* orthorhombic NiGe (Pnma), (110) surface, 8.7 Å film: PBE work function 4.47 eV
* K2Sn2CTe (P3m1, trigonal), (11-20)-oriented surface, film 5.7 angstroms in thickness: optB86b-vdW work function 2.25 eV
* hexagonal graphite (C), two-dimensional structure, layer count 3: r2SCAN+rVV10 work function 4.31 eV; vs experimental value: C (graphene monolayer, P63/mmc): work function = 4.4 eV (monolayer, UPS)
* GeSSe, neutral Ge-site vacancy (V(Ge)) in a sheet, supercell of 48 atoms: PBE (remark: doubtful) work function 5.61 eV
* Pt2InAs (Pmn21, orthorhombic), (100)-oriented surface, film 7.4 angstroms in thickness: r2SCAN+rVV10 work function 4.69 eV
* B20 RhSn, (001)-oriented surface, film 7.6 angstroms in thickness: PBEsol work function 4.49 eV
* C54 TiSi2 (Fddd), (001) surface, 10.6 Å film: r2SCAN work function 3.67 eV; vs experimental value: TiSi2 (Fddd): work function = 4 eV (approximate mid-value of reported values)
* TiMoN2, (10-10) surface slab, ca. 7 Å thick, outermost nitrogen exchanged for arsenic: PW91 work function 4.87 eV
* In2GaSe4, two-dimensional structure: PW91 (remark: doubtful) work function 4.01 eV
* Pd2GeSi (Pmn21), (100) surface, 3.4 Å film: PBEsol work function 4.96 eV
* BeSiCTe (R3m, rhombohedral), two-dimensional structure, layer count 4: r2SCAN+D3(BJ) (remark: doubtful) work function 4.94 eV
* CaAu2Cd, (110) surface slab, ca. 7 Å thick, outermost calcium exchanged for indium: r2SCAN work function 4.38 eV
* SiSn (P63/mmc, hexagonal), (11-20)-oriented surface, film 3.8 angstroms in thickness: PBE work function 4.77 eV
* Ta3CN2 (Ama2, orthorhombic), (010)-oriented surface, film 13.6 angstroms in thickness: PBEsol work function 4.46 eV
* GeP3 (R-3m, rhombohedral), (10-11)-oriented surface, film 5.1 angstroms in thickness: PBEsol work function 4.16 eV
* RuNiSi4 (P4/mmm, tetragonal), (101)-oriented surface, film 9.6 angstroms in thickness: r2SCAN work function 5.14 eV
* W2GeSi3 (Amm2, orthorhombic), (010)-oriented surface, film 9.1 angstroms in thickness: AM05 work function 4.36 eV
* NaSnSb (P63mc), (10-10) surface, 14.9 Å film: PBEsol work function 4.22 eV
* Ti2SiGe (C2/m, monoclinic), (100)-oriented surface, film 8.7 angstroms in thickness: r2SCAN work function 3.70 eV
* α-Ti2O3, (0001)-oriented surface, film 7.0 angstroms in thickness: PBE work function 3.16 eV; vs experimental value: Ti2O3 (R-3c): work function = 3.9 eV (single crystal, (10-12) face, UHV cleaved)
* IrCS4 (P21/c), (010) surface, 11.3 Å film: PBEsol work function 5.01 eV
* TiS (P-6m2, hexagonal), (11-20)-oriented surface, film 8.1 angstroms in thickness: LDA work function 3.94 eV
* Mo3Se4 (R-3m, rhombohedral), two-dimensional structure, 1 monolayer: LDA work function 4.97 eV
* CoPt (R-3m, rhombohedral), (11-20)-oriented surface, film 5.3 angstroms in thickness: r2SCAN work function 4.85 eV
* HfTi2, (100) film, about 7 Å thick ({111} on the underlying cubic axes), with Nb for the outermost Ti: PBE work function 4.53 eV
* MgAl4 (P-1, triclinic), (010)-oriented surface, film 9.4 angstroms in thickness: LDA work function 3.97 eV
* Cu3Zn2 (Immm, orthorhombic), (001)-oriented surface, film 13.3 angstroms in thickness: PBE work function 4.41 eV
* face-centered cubic Co, (111)-oriented surface, film 8.1 angstroms in thickness: optB88-vdW work function 4.98 eV; vs experimental value: Co (fcc, Fm-3m): work function = 5 eV
* TiWGe2Si2 (F222, orthorhombic), (110)-oriented surface, film 8.2 angstroms in thickness: r2SCAN work function 4.27 eV
* 1T-TiSe2, two-dimensional structure, 1 monolayer: r2SCAN (remark: doubtful) work function 5.41 eV
* L12 CuAu3, (111)-oriented surface, film 4.6 angstroms in thickness: r2SCAN work function 5.32 eV
* MoOS (F-43m, cubic), (110)-oriented surface, film 9.8 angstroms in thickness: RPBE work function 4.45 eV